Within LDA, Pd₃Cu₂Au₃ (Amm2, no. 38) is found to have a DOS within ~0.4 eV of EF of 0.573 states/eV per atom.
Within GGA-PBEsol, HfNiAl₅ (P4/mmm, no. 123) is found to have a DOS within ~0.4 eV of EF of 0.394 states/eV per atom.
Within r²SCAN, C substituting for N (site 2 of 4) in Hf3Zr5N8 (P-1) (1 in 16) is found to have a DOS within ~0.4 eV of EF of 0.294 states/eV per atom.
Within HISS, the point defect Vac_Al⁰ (4-fold site) in RhZn₂Al₆ (P31m, no. 157) (cell size N_atoms = 27) is found to have a DOS within ~0.4 eV of EF of 0.309 states/eV per atom.
Within GGA-PBEsol, Si₅C (Cm, no. 8) is found to have a DOS within ~0.4 eV of EF of 0.091 states/eV per atom.
Within GGA-PBEsol, the point defect Zr_Hf in Hf₂Ta₂AlC₃ (P6₃/mmc, no. 194) (25% Zr-doped) is found to have a DOS within ~0.4 eV of EF of 0.253 states/eV per atom.
Within r2SCAN+D3(BJ)-ATM, Ga₂Al₃N₃P₂ (R3m, no. 160) is found to have a DOS within ~0.4 eV of EF of 0.059 states/eV per atom.
Within r²SCAN, the point defect Vac_Nb⁰ in NbPtCu (P6̄m2, no. 187) (cell size N_atoms = 36) is found to have a DOS within ~0.4 eV of EF of 0.633 states/eV per atom.
The point defect Vac_S⁰ in Cs₂Lu₂Bi₂S (I4/mmm, no. 139) (cell size N_atoms = 35) was studied in HSE06, where its DOS within ~0.4 eV of EF equals 0.234 states/eV per atom.
Within SCAN, V2PdAgS4 (P-3m1) is found to have a DOS within ~0.4 eV of EF of 0.399 states/eV per atom.
Pd substituting for Cu in Mg3Y3Cu2Zn (P31m) (1 in 6) was studied in GGA-PBEsol, where its DOS within ~0.4 eV of EF equals 0.768 states/eV per atom.
WMo₃N₂ (P4̄m2, no. 115) was studied in r2SCAN+SOC, where its DOS within ~0.4 eV of EF equals 0.585 states/eV per atom.
The point defect Vac_Ta⁰ in TaRuCo (P6₃/mmc, no. 194) (cell size N_atoms = 36) was studied in AM05, where its DOS within ~0.4 eV of EF equals 1.014 states/eV per atom, its near-EF spin polarization equals -8.75 %, its total spin magnetic moment of the cell equals 2.698 μB and its largest on-site spin moment equals 0.983 μB.
Within HSE12, Pd₄Au₂Ag (P1, no. 1) is found to have a DOS within ~0.4 eV of EF of 0.509 states/eV per atom.
Ba₂Pt₅Au₅ (Pmmm, no. 47) was studied in LDA, where its DOS within ~0.4 eV of EF equals 0.468 states/eV per atom.
Within BEEF-vdW, the point defect Mn_Pt⁰ (next to 1 Mn and 11 Pt) in MnPt₈ (I4/mmm, no. 139) (cell size N_atoms = 27) is found to have a DOS within ~0.4 eV of EF of 1.090 states/eV per atom, a near-EF spin polarization of 24.69 % and a largest on-site spin moment of 3.791 μB.
Within HSE06, the point defect Ni_Co (3-fold site) in Mn₂Co₂₁B₆ (Fm3̄m, no. 225) (1-in-21 replacement) (remark: doubtful: the cells may be in different spin or electronic states, so their differences needn't come from the stated change) is found to have a DOS within ~0.4 eV of EF of 0.211 states/eV per atom, a near-EF spin polarization of -9.71 % and a total spin magnetic moment of the cell of 42.01 μB.
Experimentally, Mn3N2 (I4/mmm) has an ordered moment of 3.4 μB (for Mn, 11 K, neutron powder diffraction). Within r²SCAN, Mn3N2 (P4/mmm) is found to have a DOS within ~0.4 eV of EF of 0.304 states/eV per atom and a largest on-site spin moment of 3.543 μB.
TaPbS₂ (Cmcm, no. 63) was studied in SG4, where its DOS within ~0.4 eV of EF equals 0.354 states/eV per atom.
The point defect Ru_Nb in A15 Nb₃Si (Pm3̄n, no. 223) (1-in-24 replacement) was studied in SG4, where its DOS within ~0.4 eV of EF equals 0.963 states/eV per atom.
Sc₂Rh₅GaB₂ (P4/mbm, no. 127) was studied in MS-B86bl, where its DOS within ~0.4 eV of EF equals 0.281 states/eV per atom.
Within SOGGA, BaCaMgZn (F-43m) is found to have a DOS within ~0.4 eV of EF of 0.829 states/eV per atom.
The point defect C_N (next to 4 Hf, 1 Nb and 1 W) in HfNb₂WN₂ (P4mm, no. 99) (1-in-8 replacement) was studied in GGA-PBEsol, where its DOS within ~0.4 eV of EF equals 0.667 states/eV per atom.
In₄Sc₂Ag₅Pd (I4mm, no. 107) was studied in vdW-DF-cx, where its DOS within ~0.4 eV of EF equals 0.360 states/eV per atom.